Q: What does PBEsol give for InAlO₃ in R3m, No. 160 (-1.2% biaxial strain in the (0001) plane)?
A: The unit cell dimension a is 3.204 Å, the lattice parameter c is 18.11 Å, the ρ is 5.875 g/cc, the average nearest-neighbour interatomic distance is 1.931 Å, the minimum first-shell distance around In is 2.152 Å and the d_max from In to its first coordination shell is 2.168 Å.

Task: estimate the PBEsol result for cubic barium fluoride in Fm3̄m, No. 225 (at 7.5 GPa).
Answer: unit cell dimension a 5.968 Å, ρ 5.479 g/cc, average nearest-neighbour interatomic distance 2.584 Å, minimum first-shell distance around Ba 2.584 Å, d_max from Ba to its first coordination shell 2.584 Å and dilatation ΔV/V -9.227 %
Experimentally, BaF2 (fluorite, Fm-3m) at ambient pressure has a = 6.196 Å (298 K) and a density of 4.89 g/cm³ (single crystal).

Q: What does PBEsol give for AlB2-type TaB2 in P6/mmm (at 9 GPa)?
A: The unit cell dimension a is 3.063 Å, the lattice parameter c is 3.254 Å, the ρ is 12.72 g/cc, the average nearest-neighbour interatomic distance is 1.980 Å, the minimum first-shell distance around B is 1.768 Å and the d_max from B to its first coordination shell is 1.768 Å.
In the lab, TaB2 (P6/mmm) at ambient pressure shows a = 3.096, c = 3.224 Å (polycrystal, X-ray diffraction). In the lab, TaB2 (hexagonal, P6/mmm) at ambient pressure shows a density of 12.54 g/cm³ (theoretical density).

Task: estimate the PBEsol result for A15 V₃Rh.
Answer: unit cell dimension a 4.719 Å, ρ 8.080 g/cc and average nearest-neighbour interatomic distance 2.429 Å
Experiment gives V3Rh (Pm-3n) a = 4.785 Å (A15).

Task: estimate the PBEsol result for rock-salt yttrium nitride.
Answer: unit cell dimension a 4.855 Å, ρ 5.974 g/cc, average nearest-neighbour interatomic distance 2.427 Å and average distance from Y to its 6 nearest neighbors 2.427 Å
As measured, YN (Fm-3m) has a = 4.877 Å (NaCl type, 296 K) and a density of 5.89 g/cm³ (X-ray density).

Q: What does PBEsol give for hexagonal LiO in P63/mmc (-3% biaxial strain in the (11-20) plane)?
A: The unit cell dimension a is 3.066 Å, the lattice parameter c is 7.332 Å, the ρ is 2.499 g/cc, the average nearest-neighbour interatomic distance is 1.755 Å, the minimum first-shell distance around Li is 1.929 Å and the d_max from Li to its first coordination shell is 2.107 Å.
Experiment gives unstrained LiO (P63/mmc) a density of 2.297 g/cm³. Experiment gives unstrained LiO (P63/mmc) a = 3.183, c = 7.726 Å (diffraction).

Task: estimate the PBEsol result for KMgSb in P4/nmm.
Answer: unit cell dimension a 4.781 Å, lattice parameter c 8.217 Å, ρ 3.274 g/cc, average nearest-neighbour interatomic distance 3.141 Å and average distance from Sb to its 4 nearest neighbors 2.915 Å
In the lab, it shows a = 4.812, c = 8.202 Å (diffraction).

Q: What does PBEsol give for rock-salt barium sulfide?
A: The unit cell dimension a is 6.343 Å, the ρ is 4.410 g/cc, the average nearest-neighbour interatomic distance is 3.171 Å, the minimum first-shell distance around S is 3.171 Å and the d_max from S to its first coordination shell is 3.171 Å.
Measurements on BaS (Fm-3m) find a = 6.37 Å (rocksalt, 298 K) and a density of 4.25 g/cm³.

Task: estimate the PBEsol result for GaP (gallium phosphide) (at 8 GPa).
Answer: unit cell dimension a 5.294 Å, ρ 4.507 g/cc, average nearest-neighbour interatomic distance 2.292 Å, minimum first-shell distance around P 2.292 Å, d_max from P to its first coordination shell 2.292 Å and dilatation ΔV/V -7.580 %
In experiments on GaP (zincblende, F-43m) at ambient pressure, a = 5.45 Å (table headed low temperature) and the density is 4.13 g/cm³ (300 K).

Task: estimate the PBEsol result for ceria (CeO₂) (-1% uniaxial strain along [111]).
Answer: unit cell dimension a 5.393 Å, ρ 7.289 g/cc, average nearest-neighbour interatomic distance 2.317 Å, minimum first-shell distance around Ce 2.317 Å, d_max from Ce to its first coordination shell 2.341 Å and mean lateral strain ε_lat 0.368 %
When unstrained CeO2 (Fm-3m) is measured, the density is 7.3 g/cm³ (approximate). When unstrained CeO2 (fluorite, Fm-3m) is measured, a = 5.411 Å (powder, after six TPR/OSC redox cycles, XRD).

Task: estimate the PBEsol result for TiN (titanium nitride).
Answer: unit cell dimension a 4.204 Å, ρ 5.532 g/cc, average nearest-neighbour interatomic distance 2.102 Å, minimum first-shell distance around Ti 2.102 Å and d_max from Ti to its first coordination shell 2.102 Å
When TiN (Fm-3m) is measured, a = 4.24 Å (rock salt, 300 K) and the density is 5.39 g/cm³ (B1, 298 K, composition about TiN0.97).

Q: What does PBEsol give for tetragonal germanium dioxide (-0.5% biaxial strain in the (001) plane)?
A: The unit cell dimension a is 4.399 Å, the lattice parameter c is 2.892 Å, the ρ is 6.207 g/cc, the average nearest-neighbour interatomic distance is 1.884 Å, the minimum first-shell distance around O is 1.884 Å and the d_max from O to its first coordination shell is 1.904 Å.
Measurements on unstrained GeO2 (tetragonal, P42/mnm) find a = 4.4, c = 2.9 Å. Measurements on unstrained GeO2 (α, tetragonal, P42/mnm) find a density of 6.239 g/cm³ (293 K).

Q: What does PBEsol give for CaCu5-type YCu₅?
A: The unit cell dimension a is 4.963 Å, the lattice parameter c is 4.026 Å, the ρ is 7.863 g/cc and the average nearest-neighbour interatomic distance is 2.536 Å.
When it is measured, a = 5.005, c = 4.097 Å (diffraction).

Task: estimate the r2SCAN result for AlWCN in P3m1.
Answer: unit cell dimension a 3.111 Å, lattice parameter c 5.640 Å, ρ 8.320 g/cc and average nearest-neighbour interatomic distance 1.956 Å

Task: estimate the PBEsol result for LiBGeO₄ in I4̄, No. 82 (at 1.5 GPa).
Answer: unit cell dimension a 4.488 Å, lattice parameter c 6.867 Å, ρ 3.706 g/cc, average nearest-neighbour interatomic distance 1.586 Å, minimum first-shell distance around B 1.474 Å and d_max from B to its first coordination shell 1.474 Å
In the lab, LiBGeO4 (I-4) at ambient pressure shows a = 4.502, c = 6.901 Å (single crystal, single-crystal XRD).

Task: estimate the PBEsol result for NaCl (sodium chloride) (at 2 GPa).
Answer: unit cell dimension a 5.476 Å, ρ 2.365 g/cc, average nearest-neighbour interatomic distance 2.738 Å, minimum first-shell distance around Cl 2.738 Å, d_max from Cl to its first coordination shell 2.738 Å and dilatation ΔV/V -6.244 %
When NaCl (Fm-3m) at ambient pressure is measured, a = 5.65 Å. When NaCl (halite, Fm-3m) at ambient pressure is measured, the density is 2.17 g/cm³ (298 K).